Within HSE06@PBE, BiSbTe<sub>3</sub> (P3m1, #156) (at 2 GPa) is found to have a computed E<sub>g</sub> of 0.4 eV.
Within MACE-MPA-0 (machine-learned potential), Ni3Au (Imm2) (+1% biaxial strain in the (010) plane) is found to have a ΔE vs. the undeformed cell of 2.504 meV atom⁻¹ and a ⟨σ<sub>∥</sub>⟩ (tension positive) of 3.058 GPa.
Within mBJ, scheelite SrWO<sub>4</sub> (+2.4% uniaxial strain along [001]) (remark: doubtful) is found to have an electron band mass of 4.38 m0.
Within DFT-PBE, Cu3Au-type Pt<sub>3</sub>In is found to have a cell volume per atom of 17 A^3/atom. Measurements on it find a volume of 15.86 Å³/atom (diffraction).
Within DFT-PBEsol, CrN (I4/mmm) (+0.5% biaxial strain in the (001) plane) is found to have an out-of-plane strain ε<sub>⊥</sub> for the (001) orientation of -0.140 %.
Within DFT-PBE, CoBC (P-6m2, #187) is found to have a cell volume per atom of 8 A^3/atom.
ZrSnHf<sub>2</sub>Si<sub>4</sub>O<sub>16</sub> (Immm, #71) (-2.4% biaxial strain in the (001) plane) was studied in r2SCAN+D3(BJ)-ATM, where its electron band mass equals 0.75 m0.
Within optB88-vdW, 1T-NbSe<sub>2</sub> (P-3m1, #164) is found to have a cell volume per atom of 23 A^3/atom. In experiments on NbSe2 (P-6m2), the volume is 21.56 Å³/atom (diffraction).
Within DFT (LDA), PbBeS<sub>2</sub> (P3m1, #156) is found to have a computed lowest direct band-gap energy E<sub>dir</sub> of 1.419 eV.
HfTi<sub>3</sub>O<sub>8</sub> (Immm, #71) (+0.75% uniaxial strain along [010]) was studied in DFT-r2SCAN, where its computed E<sub>g</sub> equals 2.3 eV.
InGa<sub>3</sub>O<sub>6</sub> (Cm, #8) was studied in vdW-DF2, where its cell volume per atom equals 13 A^3/atom.
Ag<sub>3</sub>In (P-3m1, #164) (-1.2% biaxial strain in the (0001) plane) was studied in DFT-r2SCAN, where its lowest Γ-point phonon frequency excluding acoustic modes (imaginary reported as negative) equals 44.14 cm^-1.